First-principles data

1. rhombohedral ScMo(BO3)2 [R-3]: HSE06 calculated minimum direct band gap 3.70 eV
2. tetragonal PdPtSe2 [P42/m]: HSE06 calculated minimum direct band gap 0.89 eV, calculated electronic band gap Eg with SOC included 0.65 eV, crystal density 9.66 g cm⁻³, formation energy with respect to competing phases 10 meV per atom
3. Sc10O6Se9 [C2/m]: HSE06 calculated minimum direct band gap 2.29 eV
4. trigonal NiCl2 [P-3m1]: HSE06+D3 calculated minimum direct band gap 4.36 eV, crystal density 3.67 g cm⁻³, formation energy with respect to competing phases -440 meV per atom [observed: NiCl2 (R-3m): band gap = 4.7 eV; NiCl2 (hexagonal, R-3m): density = 3.55 g/cm³ (298 K)]
5. monoclinic CaLaCrO4F3 [Cc]: HSE06 calculated minimum direct band gap 4.36 eV
6. orthorhombic LaBO3 [Pnma]: HSE06 calculated minimum direct band gap 6.72 eV, calculated electronic band gap Eg with SOC included 6.68 eV
7. CdZnSe2 [P-4m2]: HSE06 calculated minimum direct band gap 1.79 eV, calculated electronic band gap Eg with SOC included 1.66 eV [observed: CdZnSe2 (alloy, F-43m): band gap = 2.1 eV (experimental value quoted from Adachi's 2009 compilation)]
8. rhombohedral TlNbO3 [R3m]: HSE06 calculated minimum direct band gap 2.25 eV
9. rhombohedral ZnW6O12 [R-3]: r2SCANh calculated minimum direct band gap 2.07 eV, calculated electronic band gap Eg with SOC included 2.05 eV, crystal density 9.99 g cm⁻³
10. AgIn3Sb2Te2 [P-4m2]: HSEsol calculated minimum direct band gap 0.44 eV, calculated electronic band gap Eg with SOC included 0.21 eV, crystal density 5.91 g cm⁻³, formation energy with respect to competing phases 7 meV per atom
11. zinc-blende InAs [F-43m]: HSE06 calculated minimum direct band gap 0.43 eV [observed: band gap = 0.35 eV (bulk)]
12. tetragonal Li2HgSiTe4 [I-42m]: HSE06 calculated minimum direct band gap 1.62 eV